Computed values

orthorhombic ordered Mg₀.₅Zn₀.₅S (Pmc2₁) by HSE06 -> theoretical minimum direct energy gap 3.902 eV
defect chalcopyrite CdGa₂S₄ by MACE-MPA-0 (machine-learned potential) -> atomic volume 23.6 Å³/atom; vs experiment: volume 22.37 Å³/atom (diffraction)
rhombohedral ordered Ga₀.₂₅Al₀.₇₅N (R3̄m), (0001) biaxial strain, ε = -2% by WC -> theoretical minimum direct energy gap 4.060 eV; vs experiment: Ga0.25Al0.75N (alloy, wurtzite, P63mc): band gap 5.25 eV (film, 300 K, deep-UV photoluminescence)
cubic Co3 Si1 (Pm3̄m), (111) biaxial strain, ε = +1.5% by MGGAC -> net spin moment 0.94 μB per atom
cubic Al1 Mo1 Ti2 (Fm3̄m) by RPA@PBEsol (remark: doubtful: it includes the strain energy of another functional's geometry) -> ΔHf -0.31 eV/atom
tetragonal Be1 S1 Te4 Zn4 (I4̄) by r2SCAN (remark: without LO-TO splitting) -> highest-frequency Γ mode without LO–TO splitting 439 cm^-1
monoclinic Ge1 S2 (P2₁) by PET-MAD-S 1.6 (machine-learned potential) -> ΔHf -0.32 eV/atom; vs experiment: Ge1 S2 (P21/c): formation enthalpy -125 kJ/mol, or -0.431 eV per atom (at 298 K, by fluorine bomb calorimetry)
Na2LiRhH6 (Fm-3m) by PBEsol -> Hill shear modulus 33.82 GPa, Hill-averaged Young's modulus 80.17 GPa, elastic modulus C11 81.94 GPa, elastic modulus C12 22.74 GPa, elastic modulus C44 36.96 GPa, Poisson's ratio (Voigt–Reuss–Hill average) 0.185
monoclinic O8 Sc4 Ti1 (C2/m) by PBEsol (remark: without LO-TO splitting) -> highest-frequency Γ mode without LO–TO splitting 701 cm^-1
tetragonal Pd1 Rh2 Zr1 (P4/mmm) by r²SCAN-L -> ΔHf -0.68 eV/atom
tetragonal Ag3 Ba2 Li1 Y2 (I4mm), uniaxially strained by -1% along [001] by HISS -> mean density of states in a window of roughly ±0.2 eV centred on EF 0.752 states/eV per atom, total energy per atom referenced to zero strain 0.413 meV per atom, longitudinal stress in uniaxial tension (+) or compression (−) -0.534 GPa
monoclinic ordered Cs₀.₅Rb₁.₅TlInTe₂ (Pm) by PET-OMat-S (machine-learned potential) -> lowest zone-centre optic mode frequency (negative when imaginary) 18.45 cm^-1
tetragonal Ba1 Li2 O4 Ti1 (I4̄2m), under uniaxial strain of +1.5% in the [001] direction, other dimensions fixed by PET-OMAD-S (machine-learned potential) -> total energy per atom referenced to zero strain 0.890 meV per atom, longitudinal stress in uniaxial tension (+) or compression (−) 1.423 GPa
HfTiSe2Te2 (P2/m), +2% uniaxial strain along [010] by rVV10 -> lowest zone-centre optic mode frequency (negative when imaginary) -78.41 cm^-1
BaAgGa3 (I-4m2), on the lattice of BaMgGa3 by r2SCAN -> lowest zone-centre optic mode frequency (negative when imaginary) 52.10 cm^-1
hexagonal N1 Zr3 (P6₃22) by LDA -> atomic volume 17.4 Å³/atom